First-principles data

r²SCAN gives Al2PAs (P-4m2) (at 4 GPa) a volume change of -4.278 %.

HSE06 predicts that Ti5TaSb2 (P-4m2) has an average DOS within approximately ±0.2 eV of the Fermi level of 1.182 states/eV per atom.

SevenNet-0 (machine-learned potential) predicts that CuAlSe2 (P3m1) has a volume per atom of 22.5 Å3/atom. As measured, CuAlSe2 (I-42d) has a volume of 21.54 Å³/atom (diffraction).

SCAN predicts that Ac2 Cd1 O4 (I4/mmm, No. 139) has a computed band gap of 1.04 eV.

r²SCAN gives Al1 B5 N6 (P3m1, No. 156) (5 GPa) a computed smallest direct gap of 5.386 eV.

MS0 gives Al1 C2 V3 (P6₃/mmc, No. 194) a heat of formation of -0.53 eV/atom.

PBEsol predicts that Au1 Ca1 In1 Pt1 (R3m, No. 160) has an average DOS within approximately ±0.2 eV of the Fermi level of 0.437 states/eV per atom, a mean Fermi speed of 7.746 10⁵ m/s, an arithmetic mean of the Voigt and Reuss shear moduli of 26.99 GPa, an E_Hill of 69.96 GPa, a stiffness matrix element C11 of 154.2 GPa and a stiffness matrix element C12 of 92.83 GPa.

HSE06 gives Al3 La2 Pt1 (R3̄m, No. 166) (0.5 GPa) a wavenumber of the lowest-lying optical phonon at the Brillouin zone centre (negative if imaginary) of 82.11 cm-1.